DFT results

Compound  Symmetry  System  Method  Remark  Result  expt.
ScTaFe<sub>4</sub>  P-6m2  ferromagnetic order  DFT (r2SCAN)  -  density of states within about 0.4 eV of the Fermi level 0.499 states/eV per atom; spin polarisation near the Fermi level 17.47 %; largest spin moment on one atom 2.563 μB  ScTaFe4 (alloy, P63/mmc): ordered moment = 0.32 μB (for Fe, 1.5 K, neutron powder diffraction)
VNb<sub>2</sub>TaO<sub>8</sub>  P2/m  -  DFT (r2SCAN)  -  density of states within about 0.4 eV of the Fermi level 0.353 states/eV per atom; spin polarisation near the Fermi level 34.66 %; largest spin moment on one atom 2.054 μB  -
NaEuZn<sub>2</sub>  P4/mmm  -  DFT-PBE  -  density of states within about 0.4 eV of the Fermi level 1.114 states/eV per atom; largest spin moment on one atom 6.570 μB  -
Al<sub>4</sub>C<sub>2</sub>TeSe  R3m  -  DFT-PBEsol  -  density of states within about 0.4 eV of the Fermi level 0.102 states/eV per atom  -
Nb<sub>3</sub>MoS<sub>8</sub>  Cm  (100) biaxial strain, ε<sub>∥</sub> = +2.4%, ε<sub>⊥</sub> = 0  DFT (LDA)  -  density of states within about 0.4 eV of the Fermi level 0.536 states/eV per atom  -
SnGePb<sub>14</sub>  P-4m2  -  DFT-PBE  doubtful  density of states within about 0.4 eV of the Fermi level 0.368 states/eV per atom  -
HfTaN2  C2/m  on the lattice of HfMoN2  DFT-PBEsol  -  density of states within about 0.4 eV of the Fermi level 0.321 states/eV per atom  -
Pd<sub>2</sub>LiBi  Fm-3m  -  DFT (LDA)  -  density of states within about 0.4 eV of the Fermi level 0.446 states/eV per atom  -
Ni<sub>5</sub>CuSe<sub>6</sub>  R-3  -  PW91  -  density of states within about 0.4 eV of the Fermi level 0.693 states/eV per atom  -
TiV<sub>3</sub>O<sub>8</sub>  P2/m  -  SCAN  -  density of states within about 0.4 eV of the Fermi level 0.385 states/eV per atom; spin polarisation near the Fermi level 99.50 %; largest spin moment on one atom 1.261 μB  -
Ba<sub>4</sub>Zr<sub>3</sub>TaO<sub>12</sub>  Im-3m  -  DFT (LDA)  -  density of states within about 0.4 eV of the Fermi level 0.145 states/eV per atom  -
NiAs-type CrSb  P63/mmc  no spin  DFT-PBE  -  density of states within about 0.4 eV of the Fermi level 1.216 states/eV per atom  -
TaW<sub>3</sub>O<sub>8</sub>  Pmmm  -0.75% (100) biaxial strain  DFT (LDA)  -  density of states within about 0.4 eV of the Fermi level 0.399 states/eV per atom  -
Ta<sub>3</sub>VTe<sub>8</sub>  P3m1  -  DFT-PBEsol  -  density of states within about 0.4 eV of the Fermi level 0.669 states/eV per atom; spin polarisation near the Fermi level -5.91 %; largest spin moment on one atom 0.778 μB  -
MnNi<sub>2</sub>Sb  P4<sub>2</sub>/mmc  -  DFT-PBE  not the ground state  density of states within about 0.4 eV of the Fermi level 0.607 states/eV per atom; spin polarisation near the Fermi level -10.35 %; largest spin moment on one atom 3.508 μB  -
Magnéli phase V<sub>5</sub>O<sub>9</sub>  -  +1.6% (001) biaxial strain  DFT-PBEsol  -  density of states within about 0.4 eV of the Fermi level 0.559 states/eV per atom; spin polarisation near the Fermi level 81.28 %; largest spin moment on one atom 1.210 μB; energy relative to the unstrained cell 5.485 meV/atom; mean in-plane stress, positive in tension 5.708 GPa  -